Calculated properties

compound & symmetry & case & functional & result & experiment \\
\hline
potassium copper cobalt fluoride (K2CuCoF6) & P4_2/mcm, No. 132 & - & r²SCAN+U & ρ 3.96 g/cc; energy above the convex hull of competing phases 32 meV atom⁻¹ & - \\
Ge2K2O7Zr & C2/c, No. 15 & - & G0W0@r²SCAN, before the exciton & theoretical G₀W₀ quasiparticle gap (excitonic effects neglected) 6.87 eV & - \\
vanadium rhenium fluoride (VReF6) & R-3, No. 148 & - & r²SCAN+U & theoretical Eg^dir 1.46 eV & - \\
Au7IP10 & P-62m, No. 189 & - & HSE06 hybrid DFT & theoretical Eg^dir 1.19 eV & - \\
cesium tetrachlorogallate & I4_1/a, No. 88 & - & r²SCAN+rVV10 & theoretical band gap 5.11 eV & - \\
lithium beryllium nitride (LiBeN) & P2_1/c, No. 14 & - & DFT (PBE) & ρ 1.94 g/cc; cohesion energy 4.41 eV/atom & - \\
SScSeY & R3m, No. 160 & - & DFT (PBE) & average volume per atom 20.9 Å³ per atom & - \\
NaNiO6RuY & P2_1, No. 4 & - & r²SCAN+U & average volume per atom 11.0 Å³ per atom & - \\
cadmium iridium oxide (CdIr2O6) & P-31m, No. 162 & - & r2SCAN meta-GGA & enthalpy of formation -0.89 eV/atom & - \\
rhodium tantalum oxide (RhTaO4) & I4_1md, No. 109 & - & HSE06 hybrid DFT & theoretical Eg^dir 2.75 eV & - \\
tetragonal molybdenum disilicide & - & compare: mixture & LDA against the same mixture & E(compound) − E(competing-phase mixture) in DFT-LDA -187 meV atom⁻¹ & - \\
cesium iron oxide (Cs2Fe5O8) & P3m1, No. 156 & - & r²SCAN+rVV10 & average volume per atom 14.5 Å³ per atom & - \\
chromium oxide (Cr4O11) & C2/m, No. 12 & - & r²SCAN+U & enthalpy of formation -1.59 eV/atom & - \\
thallium(III) fluoride & Pnma, No. 62 & - & r2SCAN meta-GGA & average volume per atom 12.5 Å³ per atom & volume 12.40 Å³/atom (diffraction) \\
LiB6S3 & C2/m & - & DFT (PBE) & bulk modulus 108 GPa & - \\
rubidium tetrachloroplatinate & P4/mmm, No. 123 & compare: mixture & PBE against the same mixture & PBE energy relative to the mixture of competing phases -22 meV atom⁻¹ & - \\